Computed values

With r²SCAN+rVV10, we obtain for RuFeF₆ in P1̄ an atomic volume of 12.9 Å^3/atom.

Calculations on ZrLaGe₃ in P6₃/mmc with DFT-r2SCAN yield an atomic volume of 22.3 Å^3/atom.

With DFT-PBEsol, we obtain for BeScCF in R3̄m an atomic volume of 10.7 Å^3/atom.

With DFT-r2SCAN, we obtain for CsCl-type IrHf (no spin) an atomic volume of 17.4 Å^3/atom.

As measured, Hg3Se2Br2 (C2/m) has a volume of 28.79 Å³/atom (diffraction). With r²SCAN+rVV10, we obtain for Hg₃Se₂Br₂ in I2₁3 an atomic volume of 29.1 Å^3/atom.

With r²SCAN+U+rVV10, we obtain for V₂Tl₇O₂Br₈ in Immm an atomic volume of 26.0 Å^3/atom.

With DFT-r2SCAN, we obtain for Zn₂V₄O in P4/mmm (no spin) an atomic volume of 12.3 Å^3/atom.

With DFT-PBE, we obtain for SnLi₂F₆ in P3̄1m an atomic volume of 11.3 Å^3/atom.

With DFT-r2SCAN, we obtain for Pb₂Ag₂Ba in I4/mmm an atomic volume of 29.0 Å^3/atom.

With r²SCAN+rVV10, we obtain for Tl₃Cs₂I₇ in Amm2 an atomic volume of 45.6 Å^3/atom.

Calculations on Tc₂VLiO₆ in R3 with DFT-r2SCAN yield an atomic volume of 10.3 Å^3/atom.

With DFT-r2SCAN, we obtain for TiMn₂CuO₆ in P1̄ an atomic volume of 10.2 Å^3/atom.

With DFT-r2SCAN, we obtain for ReW₂TaB₄ in Pmm2 an atomic volume of 10.4 Å^3/atom.

With HSEsol, we obtain for TlRbCl₂F₂ in Cmcm an atomic volume of 25.2 Å^3/atom.

With DFT-r2SCAN, we obtain for NiSr₃H₂O₃ in Pmm2 an atomic volume of 13.8 Å^3/atom.

Calculations on Ni₃Cs₂Se₄ in Fmmm with DFT-PBE yield an atomic volume of 28.5 Å^3/atom.

When Zn4B6O13 (I-43m) is measured, the volume is 9.07 Å³/atom (140 K, diffraction). With DFT-r2SCAN, we obtain for Zn4B6O13 in I-43m an atomic volume of 9.0 Å^3/atom.

Calculations on BiSr₃I₃ in Pm3̄m with DFT-PBE yield an atomic volume of 44.1 Å^3/atom.

With r²SCAN+U, we obtain for Al₇CrO₁₄H₄ in P2₁ an atomic volume of 7.7 Å^3/atom.

With DFT-r2SCAN, we obtain for LiEuTi2O6 in R3 an atomic volume of 12.1 Å^3/atom.

With DFT-r2SCAN, we obtain for LaNi4Cu in P-6m2 an atomic volume of 14.2 Å^3/atom.

Calculations on Mn₂Ge₃O₈ in R3̄m with r²SCAN+U+rVV10 yield an atomic volume of 10.7 Å^3/atom.

Calculations on Pb₇In₂Li₂Cs₄ in C2 with DFT-r2SCAN yield an atomic volume of 43.1 Å^3/atom.

With DFT-PBE, we obtain for CoFeCrB₄ in Imm2 an atomic volume of 7.7 Å^3/atom.

With r²SCAN+rVV10, we obtain for rhombohedral CsGeCl3 in R3m an atomic volume of 30.7 Å^3/atom.

As measured, VCl3 (R-3) has a volume of 22.62 Å³/atom (diffraction). Calculations on VCl3 in Fddd with DFT-PBE yield an atomic volume of 25.6 Å^3/atom.

With HSEsol, we obtain for AlCsTeS in Ima2 an atomic volume of 32.1 Å^3/atom.

Calculations on KTbS₂O₈ in P3̄m1 with DFT-r2SCAN yield an atomic volume of 16.2 Å^3/atom.

Calculations on SnAl₂Se₄ in Cccm with r²SCAN+rVV10 yield an atomic volume of 25.4 Å^3/atom.

With r²SCAN+U+rVV10, we obtain for Mn₂AsCl in P3̄m1 an atomic volume of 23.8 Å^3/atom.

Calculations on Ca₂Ba₂As₂O in I4/mmm with DFT-r2SCAN yield an atomic volume of 27.0 Å^3/atom.

With DFT-r2SCAN, we obtain for Cd₂Ca₄AsP₃ in Cm an atomic volume of 24.2 Å^3/atom.